Simulation summary

According to GGA-PBE, AuCu2AsSe3S (Cm) (-1.5% uniaxial strain along [001]) has a lattice constant a of 8.213 Å, a lattice constant b of 8.032 Å, a lattice constant c of 5.490 Å, a density of 6.127 g/cm³, a mean distance to the nearest neighbour of 2.371 Å and a shortest distance from S to its first shell of neighbours of 2.289 Å.
According to GGA-PBEsol, Zr2NO (R-3m) has a lattice constant a of 3.217 Å, a lattice constant c of 15.84 Å, a density of 7.455 g/cm³, a mean distance to the nearest neighbour of 2.253 Å, a shortest distance from O to its first shell of neighbours of 2.333 Å and a longest distance from O to its first shell of neighbours of 2.333 Å.
At the GGA-PBE level, Ti2Co21B6 (Fm-3m) shows a lattice constant a of 10.45 Å. Experimentally, Ti2Co21B6 (Fm-3m) has a = 10.537 Å (298 K).
At the GGA-PBE level, La4N3F3 (P2/m) (-3% biaxial strain in the (001) plane) shows a lattice constant a of 6.297 Å, a lattice constant b of 3.808 Å, a lattice constant c of 7.389 Å, a density of 6.142 g/cm³, a mean distance to the nearest neighbour of 2.433 Å and a shortest distance from La to its first shell of neighbours of 2.279 Å.
According to GGA-PBE, PdNiSi2 (P21/m) has a lattice constant a of 5.419 Å, a lattice constant b of 3.403 Å, a lattice constant c of 5.939 Å, a density of 6.711 g/cm³, a mean distance to the nearest neighbour of 2.352 Å and a β of the conventional cell of 90.47 °.
According to r2SCAN meta-GGA, Ta2Nb2CN3 (P4/mmm) has a lattice constant a of 4.425 Å, a lattice constant c of 4.421 Å, a density of 11.54 g/cm³, a mean distance to the nearest neighbour of 2.211 Å, a shortest distance from Ta to its first shell of neighbours of 2.211 Å and a longest distance from Ta to its first shell of neighbours of 2.213 Å.
At the rev-vdW-DF2 level, W2Mo2Se3Te5 (P3m1) (-1% uniaxial strain along [0001]) shows a lattice constant a of 3.447 Å, a lattice constant c of 27.14 Å, a density of 8.529 g/cm³, a mean distance to the nearest neighbour of 2.657 Å, a shortest distance from Mo to its first shell of neighbours of 2.561 Å and a longest distance from Mo to its first shell of neighbours of 2.724 Å.
According to r2SCAN meta-GGA, hexagonal CrSi2 has a lattice constant a of 4.366 Å, a lattice constant c of 6.316 Å, a density of 5.167 g/cm³, a mean distance to the nearest neighbour of 2.453 Å, a shortest distance from Si to its first shell of neighbours of 2.452 Å and a longest distance from Si to its first shell of neighbours of 2.525 Å. Measurements on CrSi2 (P6422) find a = 4.431, c = 6.371 Å (hexagonal) and a density of 4.99 g/cm³ (298 K, X-ray density).
According to GGA-PBEsol, ScAl3O6 (R3) (-1.5% biaxial strain in the (0001) plane) has a lattice constant a of 4.847 Å, a lattice constant c of 13.36 Å, a density of 4.068 g/cm³, a mean distance to the nearest neighbour of 1.872 Å, a shortest distance from O to its first shell of neighbours of 1.846 Å and a longest distance from O to its first shell of neighbours of 2.189 Å.
According to GGA-PBEsol, Sb2B3N5 (R3m) (+2% uniaxial strain along [0001]) has a lattice constant a of 2.837 Å, a lattice constant c of 41.43 Å, a density of 5.969 g/cm³, a mean distance to the nearest neighbour of 1.727 Å, a shortest distance from B to its first shell of neighbours of 1.507 Å and a longest distance from B to its first shell of neighbours of 1.715 Å.
At the GGA-PBE level, ordered Hf0.8Zr0.2C (R-3m) (+1% biaxial strain in the (0001) plane) shows a lattice constant a of 3.328 Å, a lattice constant c of 40.14 Å, a density of 11.20 g/cm³, a mean distance to the nearest neighbour of 2.338 Å, a shortest distance from C to its first shell of neighbours of 2.335 Å and a longest distance from C to its first shell of neighbours of 2.358 Å.
According to r2SCAN meta-GGA, AuTe2I (Pmma) (+1.5% biaxial strain in the (010) plane) has a lattice constant a of 13.18 Å, a lattice constant b of 4.061 Å, a lattice constant c of 4.877 Å, a density of 7.365 g/cm³, a mean distance to the nearest neighbour of 2.902 Å and a shortest distance from Au to its first shell of neighbours of 2.712 Å. Experiment gives AuTe2I (Pmma) a = 12.579, b = 4.056, c = 4.741 Å (diffraction, on the paper's own axes).
According to GGA-PBE, ordered Pd2Ge0.5Si0.5 (P-6m2) (at 6 GPa) has a lattice constant a of 4.225 Å, a lattice constant c of 5.579 Å, a density of 10.13 g/cm³, a mean distance to the nearest neighbour of 2.544 Å, a shortest distance from Si to its first shell of neighbours of 2.440 Å and a longest distance from Si to its first shell of neighbours of 2.440 Å.
According to GGA-PBEsol, CuSnF6 (P-1) has a lattice constant a of 5.104 Å, a lattice constant b of 5.197 Å, a lattice constant c of 5.410 Å, a density of 4.527 g/cm³ and a mean distance to the nearest neighbour of 1.931 Å.
According to GGA-PBE, Cs2MnNiI6 (P-3m1) (-1.2% uniaxial strain along [1-100]) has a lattice constant a of 8.216 Å, a lattice constant c of 6.887 Å, a density of 4.668 g/cm³, a mean distance to the nearest neighbour of 3.062 Å, a shortest distance from Mn to its first shell of neighbours of 2.875 Å and a longest distance from Mn to its first shell of neighbours of 2.883 Å.
According to GGA-PBE, BaSrHf2O6 (P4/mmm) (+2% biaxial strain in the (001) plane) has a lattice constant a of 4.249 Å, a lattice constant c of 8.257 Å, a density of 7.552 g/cm³, a mean distance to the nearest neighbour of 2.263 Å, a shortest distance from Ba to its first shell of neighbours of 2.995 Å and a longest distance from Ba to its first shell of neighbours of 3.004 Å.